Calculated properties

Q: What does HSE06 give for tetragonal Li₂MoTe₄ (space group #121) (pressure: 4 GPa)?
A: The calculated lowest direct bandgap is 0.863 eV.

Task: estimate the evGW0@r²SCAN result for triclinic Fe₂As₂N₃Br₃ (space group #1) (using the Fe₂P₂N₃Br₃ cell parameters).
Answer: calculated lowest direct bandgap 1.923 eV

Q: What does PBEsol+D3 give for stannite Cu₂HgSiTe₄ (space group #121) (pressure: 2 GPa) (remark: doubtful: the gap is so narrow that the bands may be crossed or inverted)?
A: The calculated lowest direct bandgap is 0.141 eV.

Task: estimate the sX-LDA result for β-HgS (uniaxially strained by -1.2% along [111]).
Answer: calculated lowest direct bandgap 0.194 eV, strain-induced change in total energy 0.910 meV atom⁻¹ and σ (uniaxial, tension positive) -0.883 GPa
As measured, HgS (F-43m) has an optical gap of 0.54 eV (film, absorption edge from transmission and reflection).

Task: estimate the LC-ωPBE result for Cu6SnMoS8 (space group F-43m) (at 6 GPa).
Answer: calculated lowest direct bandgap 6.685 eV

Q: What does DD-r²SCANH give for BaCaBiBr (space group R-3m) (on the lattice of BaCaSbBr)?
A: The calculated lowest direct bandgap is 3.062 eV.

Q: What does HSE06 give for hexagonal Ca₂AgCuAs₂ (space group #187)?
A: The calculated lowest direct bandgap is 0.669 eV.

Q: What does HSE06 give for orthorhombic Cd₄Zn₄Se₇Te (space group #25) (+4.5% shear, axes [001] and [100])?
A: The calculated lowest direct bandgap is 1.564 eV, the strain-induced change in total energy is 4.853 meV atom⁻¹ and the shear stress is 1.286 GPa.

Task: estimate the GW (G0W0@r²SCAN) result for a sheet of Ge2SeTe.
Answer: calculated lowest direct bandgap 1.125 eV

Q: What does r²SCAN give for Th2ZrO6 (space group P-3m1)?
A: The calculated lowest direct bandgap is 4.355 eV.

Q: What does rMS-RPBEl give for monoclinic SbSe₂ (space group #12) (using the AsSe₂ cell parameters) (remark: doubtful: the cell's symmetry or starting geometry may have kept it from a lower structure)?
A: The calculated lowest direct bandgap is 1.072 eV.

Task: estimate the r²SCAN result for LiCa2AlSe4 (space group I-4).
Answer: calculated lowest direct bandgap 3.565 eV

Q: What does DD-PBE0 give for orthorhombic LiAgCuTaTe₄ (space group #16)?
A: The calculated lowest direct bandgap is 2.122 eV.

Q: What does HSE06+D3 give for triclinic C₂₀H₁₆Br₂ (space group #2) (+0.75% (001) biaxial strain)?
A: The calculated lowest direct bandgap is 4.390 eV, the strain-induced change in total energy is -0.078 meV atom⁻¹ and the half-trace of the in-plane stress tensor (compression negative) is 0.108 GPa.

Q: What does HSE06+D3(BJ) give for SiS (space group Cmc21) (+0.75% uniaxial strain along [100]) (remark: doubtful: the cells may differ in a second way, such as a distortion that only some of them made, so their differences needn't come from the stated change)?
A: The calculated lowest direct bandgap is 0.781 eV.

Task: estimate the TASK result for monoclinic SbNSe (space group #14).
Answer: calculated lowest direct bandgap 1.749 eV

Q: What does HSE06 give for tetragonal Ba₂TiSnO₆ (space group #123) (uniaxially strained by -0.75% along [001])?
A: The calculated lowest direct bandgap is 3.483 eV.

Task: estimate the LDA result for Li3N (space group P6/mmm) (-1% biaxial strain in the (0001) plane).
Answer: calculated lowest direct bandgap 1.506 eV

Task: estimate the N12-SX result for hexagonal W₃Se₂Te₄ (space group #187) (-1% (0001) biaxial strain).
Answer: calculated lowest direct bandgap 0.828 eV

Q: What does B1WC give for orthorhombic Pb₃CdS₄ (space group #38)?
A: The calculated lowest direct bandgap is 1.564 eV.

Task: estimate the HSE06 result for triclinic AlPTe₂Se₂ (space group #1).
Answer: calculated lowest direct bandgap 1.889 eV, VRH shear modulus G 11.32 GPa, Hill Young's modulus E_H 27.71 GPa, Voigt-Reuss-Hill Poisson ratio ν_VRH 0.224, longitudinal wave velocity of the polycrystalline aggregate 2.745 km/s and v_t (polycrystal) 1.637 km/s

Q: What does mTASK give for tetragonal LiCd₂InTe₄ (space group #121)?
A: The calculated lowest direct bandgap is 2.499 eV.

Task: estimate the HSE06 result for rhombohedral RbIF₆ (space group #166).
Answer: calculated lowest direct bandgap 5.072 eV and median optical transition energy 9.278 eV

Task: estimate the r²SCAN result for chalcopyrite AgAlSe₂ (uniaxially strained by +0.8% along [110]).
Answer: calculated lowest direct bandgap 1.772 eV
Experimentally, unstrained AgAlSe2 (chalcopyrite, I-42d) has a band gap of 2.55 eV.

Task: estimate the HSE06 result for stannite Cu₂CdSnS₄ (uniaxially strained by -1% along [100]).
Answer: calculated lowest direct bandgap 1.254 eV, strain-induced change in total energy 0.304 meV atom⁻¹ and σ (uniaxial, tension positive) -0.428 GPa
Experiment gives unstrained Cu2CdSnS4 (stannite, I-42m) a band gap of 1.29 eV (direct).

Q: What does HSE06 give for Pb3SnTi2O9 (space group P4/mmm) (at 1.5 GPa)?
A: The calculated lowest direct bandgap is 2.940 eV.

Task: estimate the r²SCAN result for monoclinic BaSrLaTaO₆ (space group #8).
Answer: calculated lowest direct bandgap 4.370 eV

Task: estimate the RS-DDH result for Cs2SiF6 (space group Fm-3m).
Answer: calculated lowest direct bandgap 12.53 eV

Q: What does PBEsol+D3 give for C5H4P2O3Te2 (space group P-1)?
A: The calculated lowest direct bandgap is 0.980 eV.

Task: estimate the AM05 result for monoclinic Pb₃STeSe (space group #12) (-1.2% (100) biaxial strain).
Answer: calculated lowest direct bandgap 0.449 eV

Task: estimate the GW (G0W0@HSE06) result for rhombohedral CdMgSeTe (space group #160).
Answer: calculated lowest direct bandgap 2.302 eV

Q: What does PBEsol give for LaAgTiO4 (space group P4/nmm) (at 12 GPa)?
A: The calculated lowest direct bandgap is 2.697 eV.